Calculated properties

[HISS] wurtzite CdO (P63mc) (remark: without LO-TO splitting): top zone-centre optical mode = 480 cm^-1; vs expt.: CdO (rocksalt, Fm-3m): highest zone-centre phonon 262 cm⁻¹ (infrared measurements)
[HISS] LiNaS2 (P-6m2) (remark: without LO-TO splitting): top zone-centre optical mode = 471 cm^-1
[PET-MAD-S 1.6 (machine-learned potential)] ZrAuCu4 (F-43m), +1.6% biaxial strain in the (111) plane (remark: without LO-TO splitting): top zone-centre optical mode = 325 cm^-1
[PBEsol+D3] NaSrBi (F-43m) (remark: without LO-TO splitting): top zone-centre optical mode = 143 cm^-1
[DFT-LDA] RhKSe2 (R-3m) (remark: without LO-TO splitting): top zone-centre optical mode = 247 cm^-1
[MACE-MPA-0 (machine-learned potential)] AlNiZnHf (P63mc) (remark: without LO-TO splitting): top zone-centre optical mode = 330 cm^-1
[r2SCAN meta-GGA] Sc4Ba3O9 (R-3) (remark: without LO-TO splitting): top zone-centre optical mode = 724 cm^-1
[DFT (PBEsol)] PbSnGe2Si8 (P1), -1.2% biaxial strain in the (010) plane (remark: without LO-TO splitting): top zone-centre optical mode = 507 cm^-1
[DFT (PBEsol)] OsMn2Si (Pmmm), +2.4% biaxial strain in the (100) plane, other dimensions held (remark: doubtful; without LO-TO splitting): top zone-centre optical mode = 329 cm^-1
[r2SCAN meta-GGA] GaPtBa2 (R3m) (remark: without LO-TO splitting): top zone-centre optical mode = 166 cm^-1
[HSE06+D3] H5NF2 (Imm2) (remark: without LO-TO splitting): top zone-centre optical mode = 3469 cm^-1
[r2SCAN meta-GGA] Sr2KO6I (R-3) (remark: without LO-TO splitting): top zone-centre optical mode = 714 cm^-1
[HSE06 hybrid DFT] AlGa2InAs4 (Amm2), -3% uniaxial strain along [100] (remark: without LO-TO splitting): top zone-centre optical mode = 363 cm^-1
[SevenNet-l3i5 (machine-learned potential)] IrLu2MgO6 (R-3), on the lattice of MgLu2CoO6 (remark: without LO-TO splitting): top zone-centre optical mode = 769 cm^-1
[SevenNet-l3i5+D3(BJ) (machine-learned potential)] Sn2BaN2 (R-3m) (remark: without LO-TO splitting): top zone-centre optical mode = 418 cm^-1
[DFT (PBEsol)] V4CN (P-3m1) (remark: without LO-TO splitting): top zone-centre optical mode = 710 cm^-1
[rVV10] ScLuS2BrCl (Pmm2) (remark: without LO-TO splitting): top zone-centre optical mode = 326 cm^-1
[rVV10] TeSe2 (C2/m), -1% uniaxial strain along [001] (remark: without LO-TO splitting): top zone-centre optical mode = 179 cm^-1
[HSE06 hybrid DFT] Mg2Cd3Se3Te2 (R3m), -3.6% uniaxial strain along [0001], other dimensions held (remark: without LO-TO splitting): top zone-centre optical mode = 327 cm^-1
[MACE-MPA-0 (machine-learned potential)] GaNiTi (I4mm) (remark: without LO-TO splitting): top zone-centre optical mode = 222 cm^-1
[r2SCAN meta-GGA] Sn3Se4 (Pbam), on the lattice of Pb3Se4 (remark: doubtful: it relaxed to a cell whose proportions differ from the given one's by over 8%; without LO-TO splitting): top zone-centre optical mode = 204 cm^-1
[r2SCAN meta-GGA] Mg4Rb2KCsP4 (I4mm) (remark: without LO-TO splitting): top zone-centre optical mode = 340 cm^-1
[r²SCAN+D3(BJ)] VSc3O4Br4 (Fmm2), at 1.5 GPa (remark: without LO-TO splitting): top zone-centre optical mode = 672 cm^-1
[PET-OMat-S (machine-learned potential)] Al3NiW2 (R-3m), on the lattice of Ta2NiAl3 (remark: without LO-TO splitting): top zone-centre optical mode = 541 cm^-1
[MACE-MPA-0 (machine-learned potential)] Mn2CoGe (F-43m), +4.5% shear strain between [110] and [001] (remark: without LO-TO splitting): top zone-centre optical mode = 260 cm^-1
[DFT (PBEsol)] Ni5Co (P4/mmm) (remark: without LO-TO splitting): top zone-centre optical mode = 300 cm^-1
[r2SCAN meta-GGA] MgAlIn2 (I-4m2), +1.5% biaxial strain in the (001) plane (remark: without LO-TO splitting): top zone-centre optical mode = 196 cm^-1
[DFT (PBEsol)] Ga2BP3 (P3m1) (remark: without LO-TO splitting): top zone-centre optical mode = 720 cm^-1
[DFT (PBEsol)] Zn2MgS3 (Cmc21) (remark: without LO-TO splitting): top zone-centre optical mode = 379 cm^-1
[PET-OMAD-S (machine-learned potential)] Cd2Zn2Se3Te (Pm) (remark: without LO-TO splitting): top zone-centre optical mode = 207 cm^-1
[DFT (PBEsol)] CdRb2F2I2 (I4/mmm), -0.5% biaxial strain in the (001) plane (remark: without LO-TO splitting): top zone-centre optical mode = 211 cm^-1
[DFT (PBEsol)] W2VMo (Fm-3m) (remark: without LO-TO splitting): top zone-centre optical mode = 291 cm^-1